## Sr4CuTi3O12 (space group Im-3m)
HSE06 hybrid DFT results
calculated band gap: 0.00 eV

## MnPtPuO6 (space group C2/c)
r²SCAN+U results
calculated band gap: 0.40 eV

## AlB2-type ThNi2
r2SCAN meta-GGA results
calculated band gap: 0.00 eV

## C15H12N2O4 (space group P-1)
HSE06 hybrid DFT results
calculated band gap: 2.79 eV

## La2Rh2Sn (space group P4/mbm)
HSE06 hybrid DFT results
calculated band gap: 0.00 eV

## ordered Na0.75Li0.25At (space group Cmmm)
HSE06 hybrid DFT results
calculated band gap: 3.44 eV

## LaCu10Ag (space group Pmmm)
r2SCAN meta-GGA results
calculated band gap: 0.00 eV

## BiTiO3Cl (space group C2/m)
HSE06 hybrid DFT results
calculated band gap: 3.78 eV

## MgWTe3O12 (space group P2)
HSE06 hybrid DFT results
calculated band gap: 2.44 eV

## Na2S2O5 (space group P21/c)
HSE06 hybrid DFT results
calculated band gap: 4.89 eV

## LaCuSi (space group I41md)
HSE06 hybrid DFT results
calculated band gap: 0.00 eV

## Bi2Rh2O7 (space group Fd-3m)
HSE06 hybrid DFT results
calculated band gap: 0.00 eV

## Ti4SnS8 (space group R-3m)
HSE06 hybrid DFT results
calculated band gap: 0.00 eV

## C6H8MnO4S2 (space group P21212)
HSE06 hybrid DFT results
calculated band gap: 4.89 eV

## CoC4O4·6H2O (space group P2_1/c)
HSE06 hybrid DFT results
calculated band gap: 3.86 eV

## Pr3SbO7 (space group Cmcm)
GW (G0W0@r²SCAN) results
remark: 4f levels left out
calculated band gap: 5.06 eV

## CdSb2 (space group I4_122)
HSE06 hybrid DFT results
calculated band gap: 0.41 eV

## SrGaCmO4 (space group I4mm)
HSE06 hybrid DFT results
calculated band gap: 4.96 eV

## Zr5CuIn3 (space group P-62m)
r2SCAN meta-GGA results
calculated band gap: 0.00 eV

## C19H16N2O4 (space group P1)
HSE06 hybrid DFT results
calculated band gap: 2.72 eV

## NiGa2O4 (nickel gallium oxide) (space group Cm)
HSE06 hybrid DFT results
calculated band gap: 3.06 eV
experimental value: NiGa2O4 (alloy, Fd-3m): band gap 3.8 eV (film, spectroscopic ellipsometry)

## Ga2Al2Sb2O9 (space group Pbam)
HSE06 hybrid DFT results
calculated band gap: 3.97 eV

## Na3MgHP2O8 (space group P-1)
HSE06 hybrid DFT results
calculated band gap: 6.94 eV

## K2PbPuBr8 (space group P2/m)
r²SCAN+rVV10 results
calculated band gap: 0.35 eV